DFT results

Cs4SnPb3Cl12 (space group Im-3m)
functional: PBEsol
theoretical Eg: 1.4 eV

RhCo (space group R-3m), (10-11) surface plane, 6.7 Å film
functional: r2SCAN
theoretical Eg: 0.0 eV

orthorhombic ZnSiN2 (space group Pna21), (100) surface plane, 10.5 Å film
functional: PBEsol
theoretical Eg: 2.1 eV

PdNi4 (space group R-3m)
functional: PBEsol
theoretical Eg: 0.0 eV

3C-GaP, (110) surface plane, 9.7 Å film
functional: r2SCAN
theoretical Eg: 1.3 eV
experiment: bulk GaP (sphalerite, F-43m): band gap 2.35 eV (298 K)

Sb2Se3 (space group Pnma), sheet, 1 layer
functional: vdW-DF-cx
theoretical Eg: 0.9 eV
experiment: bulk Sb2Se3 (orthorhombic, Pnma): band gap 1.2 eV (0 K, approximate)

MgSn2O3 (space group P21/m), (010) surface, 8.0 Å film
functional: HSE06@PBE
theoretical Eg: 2.4 eV

BiSb3Te6 (space group Pm), two-dimensional crystal, 1 layer
functional: HSE06+D3(BJ)
theoretical Eg: 1.1 eV
experiment: bulk BiSb3Te6 (alloy, R-3m): band gap 0.17 eV (FTIR absorption edge)

NaBS2 (space group P21/c), (110) surface plane, 8.5 Å film
functional: HSE06
theoretical Eg: 3.1 eV

Ir2RuFe6Ni3 (space group Cmmm)
functional: PBEsol
theoretical Eg: 0.0 eV

In2Ga3As5 (space group I-4m2)
functional: r2SCAN
theoretical Eg: 0.5 eV
experiment: Ga0.6In0.4As (alloy, F-43m): band gap 0.9 eV (polycrystal, direct, n-type, extrapolated to 0 K, optical absorption)

ZrSiGe2O8 (space group P2/m)
functional: GW (G0W0 from PBEsol)
theoretical Eg: 3.6 eV